With HSE06 hybrid DFT, we obtain for CdZnTe₂ (Pmc2₁) (+1.5% shear strain between [100] and [001]) a calculated minimum direct band gap of 1.809 eV. Calculations on BeZnSe₂ (Cm) with HSE06 hybrid DFT yield a calculated energy gap of 3.52 eV. With DFT (PBEsol), we obtain for Mg₄SiGeO₈ (F4̄3m) a longitudinal sound velocity vl (polycrystalline) of 8.949 km s⁻¹, an aggregate shear-wave velocity VS of 5.213 km s⁻¹ and an elastic-constant Debye temperature TD of 805.6 K. Calculations on NaK₃S₂ (P4̄m2) with DFT (PBEsol) yield an atomic volume of 30.3 Å³/atom. Calculations on MgCd₂S₃ (P3̄m1) (+4.5% biaxial strain in the (0001) plane) with AM05 yield a lowest optical phonon frequency at Γ (imaginary shown as negative) of 53.24 cm⁻¹, an orientationally averaged electronic relative permittivity εr,∞ of 7.979 and a direction-averaged n(0) of 2.825. Calculations on Zr2Co2FeNi (C2/m) with r2SCAN meta-GGA yield a DOS within ~0.2 eV of EF of 0.824 states/eV per atom, a spin polarisation near the Fermi level of -14.17 % and a largest on-site spin moment of 2.599 μB. With PET-OMAD-S (machine-learned potential), we obtain for TaTiSi₂As₂ (P4mm) a ΔHf of -0.67 eV atom⁻¹. Calculations on LaCuOS (P4/nmm) with evGW@r2SCAN yield a calculated energy gap of 3.32 eV. Experimentally, LaCuOS (P4/nmm) has a band gap of 3.1 eV. With PET-MAD-S 1.6+D3(BJ) (machine-learned potential), we obtain for MgBeSe₂ (I4̄2d) an atomic volume of 21.0 Å³/atom. Calculations on CdPbBi2 (I-42d) with DFT (PBEsol) yield a ΔHf of 0.19 eV atom⁻¹. Calculations on BaCaZn (P4/mmm) with r2SCAN+SOC yield a DOS within ~0.2 eV of EF of 0.831 states/eV per atom. With HSE06 hybrid DFT, we obtain for SnGeSe₄ (Cmmm) a DOS within ~0.2 eV of EF of 0.110 states/eV per atom.